Simulation summary

With HSE06@PBE, we obtain for ordered GaAs0.25P0.75 (P-43m) a calculated smallest direct gap of 1.919 eV.
Calculations on Fe2O6PbSr (P4/mmm) (under 8 GPa pressure) with DFT-LDA yield a volume of 10.2 Å³ per atom.
With DFT-LDA, we obtain for a sheet of VS2 (+2.4% biaxial strain in its plane) a work function of 5.71 eV.
With r2SCAN+rVV10, we obtain for MoSnS4 (P-3m1) a calculated band gap of 0.00 eV.
With DFT (PBEsol), we obtain for Al3Ga3In2N8 (Pm) ((001) plane strained biaxially by -1%) a lattice constant a of 5.544 Å, a lattice constant b of 3.201 Å, a lattice constant c of 10.66 Å, a density of 5.546 g/cm³, a mean distance to the nearest neighbour of 1.929 Å and a shortest distance from N to its first shell of neighbours of 1.863 Å.
Calculations on Ti5NbN6 (P-3m1) with GFN1-xTB (tight binding) yield a bulk modulus of 236 GPa.
With MS2, we obtain for a sheet of FeS (on the lattice of FeSe) (remark: doubtful) a work function of 4.92 eV.
Calculations on PdPtSi (F-43m) with DFT (PBE) yield a density of states within about 0.4 eV of the Fermi level of 0.415 states/eV per atom.
With HSE06@PBE, we obtain for an ultrathin sheet of AlGaIn4Se6 a calculated smallest direct gap of 2.693 eV.
With SevenNet-l3i5 (machine-learned potential), we obtain for GeSiO4 (Cmmm) (+0.8% biaxial strain in the (001) plane) a volume of 8.9 Å³ per atom.
With DFT (PBE), we obtain for WZ InP a lowest optical phonon at the zone centre (negative if imaginary) of 53.70 cm⁻¹.
Calculations on CdMn3Te4 (P-3m1) (under 1.5 GPa pressure) with DFT (PBEsol) yield a calculated band gap of 0.00 eV.
Calculations on O2Si (I-4) ((110) plane strained biaxially by -1.5%) with DFT (PBE) yield a calculated smallest direct gap of 5.723 eV. As measured, unstrained O2Si (P42/mnm) has an optical gap of 8.75 eV (single crystal, 290 K, optical absorption threshold).
Calculations on NbMoO5 (Amm2) (-2.25% biaxial strain in the (001) plane, other dimensions held) with DFT (PBEsol) (remark: doubtful) yield a magnetic moment of 0.03 μB per atom.
Calculations on HfTi4Se10 (P-3m1) with LDA (VWN) yield a density of states within about 0.4 eV of the Fermi level of 0.316 states/eV per atom.
With DFT (PBEsol), we obtain for EuYRu4Al6 (P6/mmm) a lattice constant a of 5.423 Å, a lattice constant c of 8.013 Å, a density of 6.566 g/cm³, a mean distance to the nearest neighbour of 2.639 Å, a shortest distance from Eu to its first shell of neighbours of 3.131 Å and a longest distance from Eu to its first shell of neighbours of 3.374 Å.
Calculations on W2Mo2SeTe7 (Pm) (-1% uniaxial strain along [010]) with rev-vdW-DF2 yield an energy relative to the unstrained cell of 1.051 meV/atom and a uniaxial stress, positive in tension of -1.325 GPa.
Calculations on S2Sb2Te (I4/mmm) (under 8 GPa pressure) with PET-OMat-S (machine-learned potential) yield a volume of 23.0 Å³ per atom.
With MACE-MPA-0 (machine-learned potential), we obtain for CN4Zr5 (C2/m) a bulk modulus of 249 GPa.
Calculations on PbPt2S2Te (P-4m2) ((100) plane strained biaxially by +1.6%) with DFT (PBE) yield a volume of 25.7 Å³ per atom.
With r2SCAN meta-GGA, we obtain for zinc-blende AlAs a lattice constant a of 5.676 Å, a density of 3.701 g/cm³ and a mean distance to the nearest neighbour of 2.458 Å. As measured, AlAs (F-43m) has a = 5.66 Å (298 K) and a density of 3.76 g/cm³ (zincblende, calculated from lattice parameter).
With B3LYP, we obtain for AlCuSe4Si (I-4) ((001) plane strained biaxially by +3%) a calculated band gap of 2.99 eV.
With DFT (PBEsol), we obtain for ClNNb (Pmn2_1) a density of states within about 0.2 eV of the Fermi level of 0.408 states/eV per atom.
Calculations on I6PbSn (R3) ([11-20] axis strained uniaxially by -2.4%) with PBEsol+D3 yield a calculated band gap of 0.63 eV.
With DFT (PBEsol), we obtain for Th2BiN2 (I4/mmm) (at 1 GPa) (remark: without LO-TO splitting) a highest zone-center phonon of 552 cm⁻¹.
With MACE-MPA-0 (machine-learned potential), we obtain for WC-type TaC (P-6m2) a formation energy of -0.27 eV per atom. In experiments on TaC (phase not stated), the formation enthalpy is -144.1 kJ/mol, or -0.7467 eV/atom (single crystal, 298.15 K, extrapolated to x = 1 from TaC_x data, oxygen bomb calorimetry).
With DFT (PBE), we obtain for O6SnSr2Ti (Fm-3m) a lattice constant a of 8.045 Å, a density of 5.585 g/cm³, a mean distance to the nearest neighbour of 2.147 Å, a shortest distance from O to its first shell of neighbours of 1.960 Å and a longest distance from O to its first shell of neighbours of 2.062 Å.
With HSE06 hybrid DFT, we obtain for N2OZr2 (Cc) a calculated smallest direct gap of 3.183 eV.
Calculations on GePtRuSi (Pm) with DFT (PBE) yield a formation energy of -0.47 eV per atom.
With DFT (PBE), we obtain for ordered HfSe0.5Te1.5 (P3m1) a density of states within about 0.2 eV of the Fermi level of 0.260 states/eV per atom.
With DFT (PBE), we obtain for Al6Ni6RuSc4 (Im-3m) a lattice constant a of 7.972 Å.
Calculations on LaB6 (Pm-3m) with DFT (PBE) yield a Poisson's ratio (Hill average) of 0.198, a longitudinal speed of sound in a polycrystal of 8.617 km/s, a transverse speed of sound in a polycrystal of 5.287 km/s and an elastic Debye temperature of 800.0 K. Experiment gives it a Poisson's ratio of 0.2 and a Debye temperature of 404 K (298 K, from elastic constants).